First-principles data

r²SCAN run on In₂GaAsSb₂ in Imm2, +3.6% biaxial (010) strain at constant perpendicular cell length (remark: without LO-TO splitting) finished: ω_max(Γ) = 202 cm-1
GGA-PBE run on ordered Cd₀.₅Zn₀.₅Se₀.₅Te₀.₅ in R3m, (0001) plane strained biaxially by -0.8% (remark: without LO-TO splitting) finished: ω_max(Γ) = 196 cm-1
EAM (force field) run on Ta2CuAl5 in P4/mmm (remark: without LO-TO splitting) finished: ω_max(Γ) = 311 cm-1
MACE-MPA-0 (machine-learned potential) run on IrAgNiAl₉ in P4mm (remark: without LO-TO splitting) finished: ω_max(Γ) = 338 cm-1
MACE-MPA-0 (machine-learned potential) run on Li₄CoAuIn₂ in R3m (remark: without LO-TO splitting) finished: ω_max(Γ) = 370 cm-1
PET-OMat-S (machine-learned potential) run on SnSi₅C₆ in P3m1 (remark: without LO-TO splitting) finished: ω_max(Γ) = 906 cm-1
r²SCAN run on GeSi₅ in Pmma, pressure: 1.5 GPa (remark: without LO-TO splitting) finished: ω_max(Γ) = 516 cm-1
GGA-PBEsol run on NaCl-type NaH, uniaxial strain ∥ [001]: +2.4% (remark: without LO-TO splitting) finished: ω_max(Γ) = 547 cm-1 [expt.: unstrained NaH (Fm-3m): highest zone-centre phonon = 500.3 cm⁻¹ (powder, zone-centre TO phonon)]
MACE-MPA-0 (machine-learned potential) run on Hf₃W₂N₅ in R3̄m (remark: without LO-TO splitting) finished: ω_max(Γ) = 480 cm-1
MACE-MPA-0+D3(BJ) (machine-learned potential) run on CaAl₂HfO₆ in R32 (remark: without LO-TO splitting) finished: ω_max(Γ) = 801 cm-1
PET-OMat-S (machine-learned potential) run on ordered Ti₀.₅Hf₀.₅RuN in P4mm (remark: without LO-TO splitting) finished: ω_max(Γ) = 541 cm-1
PET-OMat-S (machine-learned potential) run on RuNiCo in Imm2 (remark: without LO-TO splitting) finished: ω_max(Γ) = 266 cm-1
SevenNet-l3i5 (machine-learned potential) run on ScCu₂GaO₄ in P3̄m1 (remark: without LO-TO splitting) finished: ω_max(Γ) = 730 cm-1
SevenNet-l3i5 (machine-learned potential) run on ordered Si₀.₅Ge₀.₅ in R3̄m, (0001) plane strained biaxially by +1% (remark: without LO-TO splitting) finished: ω_max(Γ) = 447 cm-1 [expt.: Si0.5Ge0.5 (diamond-type random alloy, Fd-3m): highest zone-centre phonon = 490 cm⁻¹ (film, 300 K, Raman scattering)]
EAM (force field) run on CoCuAl in P3m1 (remark: doubtful: it relaxed to a cell whose proportions differ from the given one's by over 8%; without LO-TO splitting) finished: ω_max(Γ) = 262 cm-1
LDA run on zincblende GaSb in F4̄3m (remark: without LO-TO splitting) finished: ω_max(Γ) = 226 cm-1 [expt.: highest zone-centre phonon = 226 cm⁻¹ (by Raman scattering, on a bulk sample)]
GGA-PBEsol run on ScTlSe₂ in R3̄m, uniaxial strain ∥ [0001]: -2.4% (remark: without LO-TO splitting) finished: ω_max(Γ) = 261 cm-1
rSCAN run on zinc-blende CdTe in F-43m, +2.4% uniaxial strain along [001] (remark: without LO-TO splitting) finished: ω_max(Γ) = 137 cm-1 [expt.: unstrained CdTe (F-43m): highest zone-centre phonon = 141 cm⁻¹ (Raman scattering)]
SevenNet-0 (machine-learned potential) run on SnSe₂, isolated sheet, both in-plane lattice constants changed by +0.5% (remark: without LO-TO splitting) finished: ω_max(Γ) = 187 cm-1
MACE-MPA-0+D3(BJ) (machine-learned potential) run on Sr2HfPbO6 in P4/mmm (remark: without LO-TO splitting) finished: ω_max(Γ) = 736 cm-1
PET-OMat-S (machine-learned potential) run on PtCu2NiSi4 in Pm (remark: without LO-TO splitting) finished: ω_max(Γ) = 372 cm-1
GGA-PBEsol run on LuAlP2 in P3m1 (remark: without LO-TO splitting) finished: ω_max(Γ) = 400 cm-1
MACE-MPA-0 (machine-learned potential) run on LuYAl₂O₆ in P4/mmm (remark: without LO-TO splitting) finished: ω_max(Γ) = 807 cm-1
GGA-PBEsol run on Mn2PtNi in P4/mmm (remark: not the ground state; without LO-TO splitting) finished: ω_max(Γ) = 280 cm-1
GFN1-xTB (tight binding) run on CSi₃ in P3m1, uniaxial strain ∥ [0001]: +0.5% (remark: without LO-TO splitting) finished: ω_max(Γ) = 622 cm-1
GGA-PBEsol run on Li3Zn in Fm-3m (remark: without LO-TO splitting) finished: ω_max(Γ) = 377 cm-1
PET-OMAD-S (machine-learned potential) run on GeSe, isolated sheet, uniaxially strained by +1.2% along a shortest lattice vector (remark: without LO-TO splitting) finished: ω_max(Γ) = 230 cm-1
GGA-PBEsol run on zincblende GeC in F4̄3m, +2% biaxial (001) strain at constant perpendicular cell length (remark: without LO-TO splitting) finished: ω_max(Γ) = 633 cm-1
PET-MAD-S 1.6 (machine-learned potential) run on ordered AuGaSe₁.₅Te₀.₂₅S₀.₂₅ in Amm2 (remark: without LO-TO splitting) finished: ω_max(Γ) = 344 cm-1
SevenNet-0 (machine-learned potential) run on Ag₃Co₃Sn₂ in P4mm (remark: without LO-TO splitting) finished: ω_max(Γ) = 189 cm-1
MACE-MPA-0 (machine-learned potential) run on CdPtAgGa in F4̄3m (remark: without LO-TO splitting) finished: ω_max(Γ) = 148 cm-1
MACE-MPA-0 (machine-learned potential) run on ordered Sc₀.₇₅In₀.₂₅N in Pm3̄m, pressure: 10 GPa (remark: without LO-TO splitting) finished: ω_max(Γ) = 530 cm-1